Li2ScAg2 (space group C2/m) was studied in PET-OMAD-S (machine-learned potential), where its volume equals 16.8 Å³ per atom. Si3Ge2Sn (space group Imm2, orthorhombic) was studied in MACE-MPA-0 (machine-learned potential), where its volume equals 23.5 Å³ per atom. Within PET-MAD-S 1.6+D3(BJ) (machine-learned potential), Ti3F6Br5Cl (space group C2, monoclinic) is found to have a volume of 24.1 Å³ per atom. Sc2TaNbO8 (space group P2, monoclinic) was studied in PBEsol, where its volume equals 11.6 Å³ per atom. Within vdW-DF-cx, SnGeSb4Te8 (space group C2/m, monoclinic) is found to have a volume of 31.9 Å³ per atom. Within LDA, WSeTe (space group R3m, rhombohedral) is found to have a volume of 22.0 Å³ per atom. CuPt-ordered Ga2PAs was studied in r²SCAN, where its volume equals 21.7 Å³ per atom. Within MACE-MPA-0 (machine-learned potential), GeHfO4 (space group P2_1/m, monoclinic) is found to have a volume of 18.3 Å³ per atom. When GeHfO4 (I41/a) is measured, the volume is 10.34 Å³/atom (diffraction). BiSbSeTe2 (space group R3m) was studied in MACE-MPA-0+D3(BJ) (machine-learned potential), where its volume equals 31.0 Å³ per atom. In4NPAs2 (space group P1, triclinic) was studied in PBEsol, where its volume equals 23.8 Å³ per atom. Within PET-MAD-S 1.6 (machine-learned potential), PdAuPb8 (space group C222) is found to have a volume of 28.8 Å³ per atom. Within MACE-MPA-0 (machine-learned potential), MgCdSnGeO6 (space group R3, rhombohedral) is found to have a volume of 11.3 Å³ per atom. BaCd (space group Pm-3m, cubic) was studied in LDA, where its volume equals 34.1 Å³ per atom. Within SevenNet-0 (machine-learned potential), LaSi2NbO8 (space group I-4m2) is found to have a volume of 12.2 Å³ per atom. Within MEAM (force field), Mn2Fe4CoNi (space group P4mm, tetragonal) (remark: doubtful: it relaxed to a cell whose proportions differ from the given one's by over 8%) is found to have a volume of 11.7 Å³ per atom. Within PBEsol, InGa5As6 (space group P3m1) is found to have a volume of 23.6 Å³ per atom.